According to DFT-HSE06, Ge3As2Te6 (R-3m) has a computed band gap of 0.40 eV. At the DFT-r2SCAN level, IrTi3O (Cmcm) shows a computed band gap of 0.00 eV. At the DFT-r2SCAN level, Fe2Mo Laves phase shows a computed band gap of 0.00 eV. At the r2SCAN+rVV10 level, BiGeTe3 (P-31m) shows a computed band gap of 0.49 eV. At the r2SCAN+rVV10 level, SnPtSe (P213) shows a computed band gap of 0.61 eV. At the DFT-r2SCAN level, MnGdGe (P4/nmm) shows a computed band gap of 0.00 eV. According to r2SCAN+rVV10, HoCl2F (C2/c) (remark: 4f levels left out) has a computed band gap of 5.43 eV. At the DFT-HSE06 level, Sr3Ga2O6 (R3c) shows a computed band gap of 4.67 eV. According to DFT-r2SCAN, FeCoGa (P-3m1) has a computed band gap of 0.00 eV. According to DFT-r2SCAN, PdMn8Sr8Na7H48 (P1) has a computed band gap of 0.66 eV. According to HSEsol, bismuth oxyselenide (I4/mmm) has a computed band gap of 1.15 eV. At the DFT-HSE06 level, Pb3CaTe4 (Cmmm) shows a computed band gap of 1.37 eV. According to DFT-r2SCAN, Co12Sc2Si7 (P-6) has a computed band gap of 0.00 eV. According to DD-RSH-CAM with spin-orbit coupling, perovskite strontium germanate has a computed band gap of 3.22 eV. Experimentally, it has a band gap of 2.7 eV (cubic perovskite). At the DFT-r2SCAN level, Al2Mg4La (Pnnm) (no spin) shows a computed band gap of 0.00 eV. At the r2SCAN+rVV10 level, Ba3IrC3N3 (P63/m) shows a computed band gap of 0.61 eV. At the r2SCANh level, Sc3InS6 (R3) shows a computed band gap of 2.40 eV. At the DD-RSH-CAM with spin-orbit coupling level, Ga4Sb2S9 (P21/m) shows a computed band gap of 1.86 eV. According to DD-RSH-CAM with spin-orbit coupling, gurimite (barium orthovanadate) has a computed band gap of 7.21 eV. Experiment gives it an optical gap of 4.0 eV (rhombohedral, fundamental absorption boundary, optical absorption). According to r2SCANh, Al9In9CuAg17O36 (P3m1) has a computed band gap of 1.78 eV. According to r2SCAN+rVV10, Sn3Ag7 (P21/m) has a computed band gap of 0.00 eV. At the DFT-HSE06 level, SnSiO4 (I-4) shows a computed band gap of 5.24 eV. According to DFT-HSE06, Y3Si6N11 (P4bm) has a computed band gap of 4.29 eV. At the GW (G₀W₀@r2SCAN) level, Mo7Ga16SeO48 (Fmmm) (start: r²SCAN) shows a computed band gap of 2.24 eV. According to DFT-HSE06, lithium hydrosulfide (Pcca) has a computed band gap of 4.64 eV. At the DFT-HSE06 level, Mg4TeSe2S (Pmn21) shows a computed band gap of 3.60 eV. At the HSE06+D3 level, defect chalcopyrite zinc aluminum telluride shows a computed band gap of 2.29 eV. At the DFT-HSE06 level, MgHf(BO3)2 (R-3) shows a computed band gap of 6.80 eV. According to DFT-r2SCAN, MgSc3O (Pm-3m) has a computed band gap of 0.00 eV. At the an optimally tuned hybrid with spin-orbit coupling level, AlCdAsSe (Pca21) shows a computed band gap of 2.52 eV. According to r2SCAN+rVV10, Cs3HTe2 (P21/c) has a computed band gap of 2.26 eV. According to DFT-HSE06, NaCsS (P4/nmm) has a computed band gap of 3.61 eV.